DFT results

GW (G₀W₀@PBE) predicts that lanthanum copper oxyselenide [No. 129] (+3% isotropic strain within the (001) plane) has a computed smallest direct gap of 2.327 eV. Measurements on unstrained LaCuOSe (P4/nmm) find a band gap of 2.8 eV (powder, diffuse reflectance absorption edge).

PBE+D3(BJ) predicts that SnZrSe4 [No. 164] (+2.4% isotropic strain within the (0001) plane) has a volume of 26 Å³/atom.